Simulation summary

Crystal & Symmetry & Case & Theory & Remark & Result & experiment \\
\hline
In$_3$GaTeSe$_3$ & #156 & neutral interstitial Se, cell size N$_{atoms}$ = 32 & PBE+D3(BJ) & - & maximum atomic displacement in the host lattice 0.995 Å & - \\
alpha-germanium nitride & - & C at the N position (site 1 of 4), 1-in-16 replacement & mBJ & - & calculated HOMO-LUMO gap 2.818 eV & - \\
Al$_3$Sb$_2$As(11$\bar{2}$0) slab & #156 & 6.4-Å-thick slab & SCAN & - & VBM depth below vacuum 5.3 eV & - \\
Ga$_3$PAsSb(11$\bar{2}$0) slab & #156 & 8.0-Å-thick slab & DFT (r2SCAN) & doubtful: it includes the strain energy of another functional's geometry & γ$_{surf}$ 0.6 J m⁻² & - \\
6H-zinc sulfide(10$\bar{1}$0) slab & - & 4.4-Å-thick slab & PBE+D4 & - & electron affinity 4.1 eV & ZnS (phase not stated): electron affinity = 3.82 eV (300 K) \\
ZnTe & F-43m & - & HSE06@PBE & - & calculated widest band gap in the vicinity of the Fermi level 2.164 eV; calculated HOMO-LUMO gap 2.164 eV & band gap = 2.26 eV \\
CuAl2-type AgIn$_2$ & - & - & DFT (r2SCAN) & - & atomic volume 22 Å³ per atom & volume = 22.17 Å³/atom (diffraction) \\
PtNiSi$_2$(100) slab & #31 & 7.0-Å-thick slab & DFT (PBEsol) & - & average nearest-neighbor distance ⟨d$_{NN}$⟩ 2.303 Å; separation of the film's two opposite outermost atomic planes 5.262 Å; closest atom–atom distance 2.229 Å & - \\
PtNiGe2 & Pmn21 & (100) surface, 5.4 Å film & vdW-DF-cx & - & workfunction 4.7 eV & - \\
PtAu & P4/mmm & - & DFT (PBEsol) & - & density 20.20 g cm⁻³; average nearest-neighbor distance ⟨d$_{NN}$⟩ 2.817 Å; Pt–neighbour distance averaged over the 12 closest atoms 2.835 Å; Au–neighbour distance averaged over the 12 closest atoms 2.835 Å & - \\
In4N3Sb & Pmm2 & - & DFT-LDA & - & atomic volume 19 Å³ per atom & - \\
Al2InF9 & P-3m1 & - & DFT (PBEsol) & - & density 3.461 g cm⁻³; average nearest-neighbor distance ⟨d$_{NN}$⟩ 1.829 Å; unit-cell edge length a 5.319 Å; lattice parameter c 6.653 Å; Al–neighbour distance averaged over the 6 closest atoms 1.814 Å; In–neighbour distance averaged over the 6 closest atoms 2.057 Å & - \\
WGeSi & #107 & As at the Ge position, 1-in-9 replacement & DFT (PBEsol) & - & substitution energy 0.4 eV & - \\
Hf$_2$GeSiO$_8$ & #12 & - & MACE-MPA-0 (machine-learned potential) & - & incompressibility 213 GPa & - \\
In2AlP2Sb & Imm2 & (010) surface, 8.6 Å film & hybrid DFT (HSE06) & - & electron affinity 3.8 eV & - \\
InGa3S4 & P3m1 & neutral In vacancy, 32-atom cell & DFT (r2SCAN) & - & largest on-site spin moment 0.223 μ_B & - \\